Calculated properties

compound, space group, case, measured, functional, remark, maximum zone-center phonon frequency (no LO-TO splitting) [cm⁻¹]
tetragonal NiRhAl2, P4/mmm, -, -, PBEsol, without LO-TO splitting, 402
hexagonal molybdenum phosphide, P-6m2, -1.5% uniaxial strain along [11-20], "unstrained MoP (P-6m2): highest zone-centre phonon 409 cm⁻¹ (single crystal, Raman at room temperature)", PBEsol, without LO-TO splitting, 416
cubic distrontium silicide, -, -, -, PBEsol, without LO-TO splitting, 180
β′-MgAg, -, +1.5% biaxial strain in the (001) plane, -, PBE+D3(BJ), "doubtful: the k-mesh, or the interpolation on it, may be too coarse; without LO-TO splitting", 216
CaCN2, R-3m, -0.75% biaxial strain in the (0001) plane, "unstrained CaCN2 (R-3m): highest zone-centre phonon 2031 cm⁻¹ (powder, IR absorption)", PET-MAD-S 1.6 (machine-learned potential), without LO-TO splitting, 1997
L12 scandium trialuminide, -, at 2.5 GPa, -, r2SCAN, without LO-TO splitting, 359
tetragonal InAl2P2As, I-4m2, -, -, PET-OMat-S (machine-learned potential), without LO-TO splitting, 412
C15 Au2Bi, -, at 2 GPa, -, PET-OMAD-S (machine-learned potential), without LO-TO splitting, 196
cubic LaPb3, Pm-3m, -, -, PBE, without LO-TO splitting, 111
tetragonal LaC2, I4/mmm, at 8 GPa, -, PBEsol, without LO-TO splitting, 1674
B1 strontium selenide, -, -, zone-centre TO phonon 141 cm⁻¹, PET-OMAD-S (machine-learned potential), without LO-TO splitting, 135
trigonal Ir2RhAg, P3m1, -, -, PBEsol, without LO-TO splitting, 225